First-principles data

We ran r2SCAN on trigonal Ge3SiTe5 [P-3] and found that its net magnetic moment μ is 0.00 μB per atom.
When rhombohedral BaNiAlSi2 [R3m] is calculated with r2SCAN, the net magnetic moment μ is 0.00 μB per atom.
When trigonal Sn3SbAs [P-3m1] is calculated with r²SCAN+rVV10, the average volume per atom is 27.7 Å³ per atom.
When hexagonal manganous oxide [P63/m] is calculated with r²SCAN+U, the average volume per atom is 16.0 Å³ per atom. Experimentally, MnO (Fm-3m) has a volume of 10.96 Å³/atom (diffraction).
When monoclinic Se2S [C2] is calculated with AFQMC on cohesion (against r²SCAN+rVV10), the AFQMC correction to the cohesive energy is -0.09 eV atom⁻¹.
When tetragonal Ba2MnO4 [I4/mmm] is calculated with r²SCAN+U, the calculated bandgap energy is 0.71 eV.
We ran r2SCAN on cubic VMo [Pm-3m] and found that its density ρ is 8.54 g cm⁻³, its formation energy with respect to competing phases is -1 meV/atom, its cohesive energy is 5.28 eV atom⁻¹ and its DOS at the Fermi level is 0.61 per eV per atom.
We ran r2SCAN on orthorhombic CaIrO3F [Pca21] (no spin) and found that its density ρ is 6.80 g cm⁻³, its cohesive energy is 5.17 eV atom⁻¹ and its DOS at the Fermi level is 0.281 per eV per atom.